{"formula": "ZrMoN2", "sg": "Pnma", "xc": "r2SCAN+DMFT at 600 K", "share of the density of states projected onto magnetic ions at the poorer gap edge in dynamical mean-field theory (0 if there is no gap or a wide band sets it) [%]": 0.00}
{"formula": "antiperovskite Sc3InN", "xc": "a learned potential, at 300 K with vibrations, on a structure that the potential relaxed and DFT didn't", "MLIP atomic volume at room temperature with phonon contributions [Å³/atom]": 17.61, "experimental value": "volume = 17.60 Å³/atom (diffraction)"}
{"formula": "Ca4YSe5", "sg": "No. 166", "xc": "DFT-r2SCAN", "magnetic moment per atom [μB per atom]": 0.00}
{"formula": "scheelite-type barium molybdate", "xc": "evGW0", "calculated E_g [eV]": 6.96, "experimental value": "optical gap = 4.47 eV (scheelite, powder, ball-milled 30 min at 850 rpm, crystallite size 27 nm, UV-Vis absorption)"}